According to DFT (PBE), Co$_2$In$_2$Al (No. 64) has a volume per atom of 16.0 Å^3/atom.
At the PBE+U level, RbNiHfF$_7$ (No. 63) shows a volume per atom of 14.9 Å^3/atom.
At the DFT (PBE) level, TaWMo2Ge4Si4 (Imm2) (at 10 GPa) shows a volume per atom of 14.1 Å^3/atom.
At the DFT (PBEsol) level, Mg3Sb2 (P-3m1) (+1% biaxial strain in the (11-20) plane) shows a volume per atom of 26.1 Å^3/atom. As measured, unstrained Mg3Sb2 (P-3m1) has a volume of 26.18 Å³/atom (diffraction).
According to CHGNet 0.3.0 (machine-learned potential), ordered Si$_{0.5}$Ge$_{0.5}$O$_2$ (No. 4) ((001) plane strained biaxially by -3%) has a volume per atom of 15.3 Å^3/atom.
At the DFT (PBEsol) level, InN (No. 187) shows a volume per atom of 13.0 Å^3/atom. In the lab, InN (P63mc) shows a volume of 15.39 Å³/atom (diffraction).
At the SevenNet-0 (machine-learned potential) level, MoRhAl (Pmmm) shows a volume per atom of 17.6 Å^3/atom.
According to DFT-LDA, GaAl$_2$As$_3$ (No. 156) has a volume per atom of 22.5 Å^3/atom.
At the r2SCAN meta-GGA level, Na$_2$HPO$_4$ (No. 4) (uniaxially strained by +1% along [010]) shows a volume per atom of 11.2 Å^3/atom.
According to DFT-LDA, AgCrSeTe (No. 160) ((0001) plane strained biaxially by +1.5%) has a volume per atom of 22.4 Å^3/atom.
According to rev-vdW-DF2, MoSTe (R3m) (+3.6% biaxial strain in the (0001) plane) has a volume per atom of 22.8 Å^3/atom.
At the SevenNet-l3i5 (machine-learned potential) level, NaLi$_2$F$_3$ (No. 71) shows a volume per atom of 10.1 Å^3/atom.
At the SevenNet-0 (machine-learned potential) level, Ge$_2$ZrTiO$_6$ (No. 123) (P = 4 GPa) shows a volume per atom of 12.8 Å^3/atom.
At the revPBE level, TaHfC$_2$ (No. 123) shows a volume per atom of 12.0 Å^3/atom.
According to MACE-MPA-0 (machine-learned potential), Sc$_2$Ru$_3$Ni$_3$C$_2$ (No. 115) ((001) plane strained biaxially by +1%) has a volume per atom of 12.8 Å^3/atom.
According to DFT (PBEsol), ordered GeS$_{0.5}$Te$_{0.5}$ (No. 123) has a volume per atom of 22.7 Å^3/atom.
According to PET-OMat-S+D3(BJ) (machine-learned potential), W$_3$MoS$_2$Se$_6$ (No. 156) (uniaxially strained by -2.4% along [11$\bar{2}$0]) has a volume per atom of 19.0 Å^3/atom.
At the rigid-ion Morse (force field) level, ordered Mg$_{0.25}$Zn$_{0.75}$O (No. 156) ((0001) plane strained biaxially by -2%) shows a volume per atom of 11.6 Å^3/atom.
According to DFT (PBEsol), In2GaN3 (P3m1) has a volume per atom of 14.1 Å^3/atom.
According to MACE-MPA-0 (machine-learned potential), K$_3$CO$_3$F (No. 167) ((10$\bar{1}$0) plane strained biaxially by -2%) has a volume per atom of 16.8 Å^3/atom. Experimentally, unstrained K3CO3F (R-3c) has a volume of 16.27 Å³/atom (diffraction).
According to r2SCAN meta-GGA, AlB2-type CrB$_2$ (P = 8 GPa) (remark: doubtful) has a volume per atom of 7.6 Å^3/atom. Experiment gives CrB2 (P6/mmm) at ambient pressure a volume of 7.82 Å³/atom (diffraction).
According to PET-MAD-S 1.6 (machine-learned potential), ilmenite-type ZnTiO$_3$ (No. 148) has a volume per atom of 10.3 Å^3/atom.
At the r2SCAN meta-GGA level, Ru2GeSi (P21) (+1.5% uniaxial strain along [010]) shows a volume per atom of 13.7 Å^3/atom.
At the DFT (PBE) level, ScNbSi$_2$ (No. 38) shows a volume per atom of 16.9 Å^3/atom.